Formula  Space group  Case  Method  Theoretical bandgap energy [eV]  observed
K2NiF4-type MnO4Sr2  -  -  HSE  2.39  -
AlInN2  #8  ε_[010] = +2.4%, uniaxial  HSE06@PBE  2.22  Al0.5In0.5N (alloy, wurtzite, P63mc): optical gap 2.56 eV (film, sputtered on sapphire, degenerate n-type 10^20-10^21 cm-3, Burstein-Moss shifted)
GaTe  -  sheet, +1.5% biaxial strain in its plane  HSE  2.13  -
HfO4Zr  #115  -  revPBE  4.32  -
cubic perovskite O3PbSn  -  -  SCAN  2.23  O3PbSn (Fd-3m): band gap 2.8 eV (powder, UV-vis diffuse reflectance)
AuBiO6Sn2  #25  -  PBE+D3(BJ)  0.41  -
AlGaN2  #156  -  HSE06@PBE  4.09  -
AlGa2In2P5  #160  -  GGA-PBE  0.76  -
GaInP2  #156  ε_[11-20] = +3%, uniaxial  GW (G0W0 from PBE)  1.10  unstrained GaInP2 (phase not stated): band gap 1.8 eV
cubic perovskite CsCdF3  Pm-3m  -  PBEsol+D3  3.29  -
O9Pb3Ti2Zr  #25  (100) plane strained biaxially by -2%  GGA-PBE  1.95  -
InSbSeTe2  -  ultrathin sheet, strained +1.5% along both in-plane axes  PW91  0.56  -
Cl6InLiTl2  #123  -  GGA-PBEsol  1.65  -
Al3MoNiPt  #38  ε_[100] = +1.2%, uniaxial  r²SCAN  0.00  -
Al6Ni2PtRh3  #99  (001) plane strained biaxially by -2.25%  GGA-PBEsol  0.00  -
Hf3Se8Ta2Te2  #156  P = 1 GPa  GGA-PBE  0.00  -
PbSSeZn  #156  -  GGA-PBE  0.69  -
zinc-blende SiGe  F-43m  -  r²SCAN  0.78  Si0.5Ge0.5 (alloy, amorphous): optical gap 1.45 eV (film, hydrogenated a-Si,Ge:H, about 50 at.% Ge, glow discharge, Tauc plot)
Hf2KO6Sc  #38  -  r2SCAN+rVV10  3.99  -
Li3FeN2  Ibam  at 12 GPa  RPBE  0.00  -
Cd3SSeTe  Cc  -  HSE06@PBE  1.29  -
Bi2FeAlO6  C2/m  -  LAK  0.00  -
CdMg3O4  #221  at the lattice parameters of Mg3NiO4  HSE  3.28  -
InS  #194  -  vdW-DF-cx  0.75  InS (orthorhombic, Pnnm): band gap 1.9 eV